Calculated properties

tetragonal KNaAl2Te4 (I422, tetragonal), uniaxial strain ε = +3% along [001] by rev-vdW-DF2 → calculated energy gap 1.38 eV
TaCrMoC3 (P3m1), +2% biaxial strain in the (0001) plane by PW91 → calculated energy gap 0.00 eV
CuAu-ordered Ga2AsP (P-4m2, tetragonal), (001) plane strained biaxially by +2% by PBE0@PBE → calculated energy gap 1.91 eV [experiment: unstrained GaP0.5As0.5 (alloy, F-43m): band gap = 2.05 eV]
stishovite (silica) by DFT (PBEsol) → calculated energy gap 5.63 eV [experiment: optical gap = 8.75 eV (single crystal, 290 K, optical absorption threshold)]
orthorhombic CuAlSiO4 (I212121, orthorhombic), at p = 3 GPa by HSE03 → calculated energy gap 2.66 eV
monoclinic Mg4HfSnO8 (C2/m, monoclinic) by rVV10 → calculated energy gap 3.05 eV
pre-perovskite lead titanate, (001) plane strained biaxially by -3% by DFT (PBE) → calculated energy gap 2.25 eV
cubic HfSi5N8 (F-43m, cubic) by HSE06 hybrid DFT → calculated energy gap 4.54 eV
orthorhombic zirconium germanate (Cmmm, orthorhombic) by MS2 → calculated energy gap 1.59 eV
orthorhombic Ga2AlAs3 (Imm2, orthorhombic) by HSE06@PBE → calculated energy gap 1.33 eV
hexagonal manganese diboride (P6/mmm, hexagonal), (11-20) plane strained biaxially by -2.4% by optB88-vdW (remark: not the ground state) → calculated energy gap 0.00 eV [experiment: unstrained MnB2 (P6/mmm): band gap = 0 eV (a metal, no gap)]
trigonal ScIn2AlN4 (P3m1, trigonal) by DFT (PBEsol) → calculated energy gap 0.95 eV
rhombohedral BiInSe2Te (R3m, rhombohedral) by PBE0@PBE → calculated energy gap 1.23 eV
tetragonal HfTi3O8 (P-4m2, tetragonal) by GW (G₀W₀@PBEsol) → calculated energy gap 3.74 eV
monoclinic TaNbO5 (C2/m, monoclinic) by WC → calculated energy gap 1.83 eV
monoclinic InAuS3 (Cc, monoclinic), (001) plane strained biaxially by -0.75% by HSE06@PBE → calculated energy gap 2.01 eV
trigonal Hg2SSe (P3m1, trigonal), uniaxial ε_[0001] = +2%, ε_⊥ = 0 by PBE0 → calculated energy gap 0.51 eV
marcasite-type osmium diantimonide by GLLB-SC → calculated energy gap 0.45 eV [experiment: optical gap = 0.21 eV (at 298 K, by diffuse reflectance)]
trigonal W2MoReS8 (P3m1, trigonal) by r2SCAN+D3(BJ) → calculated energy gap 0.00 eV
calcite-type zinc carbonate, (10-10) plane strained biaxially by -1% by HSE06@PBE → calculated energy gap 5.67 eV
tetragonal LaAuAl3 (I4mm, tetragonal), at p = 1.5 GPa by r2SCAN+rVV10 → calculated energy gap 0.00 eV [experiment: LaAuAl3 (I4mm) at ambient pressure: band gap = 0 eV (a metal, no gap)]
trigonal YGaN2 (P3m1, trigonal), (0001) plane strained biaxially by +2.4% by DFT (PBEsol) → calculated energy gap 0.56 eV
Fe6CoNi (Amm2), +1% biaxial strain in the (001) plane by vdW-DF → calculated energy gap 0.00 eV
orthorhombic TaRuAgCo (Pmmm, orthorhombic) by r2SCAN meta-GGA → calculated energy gap 0.00 eV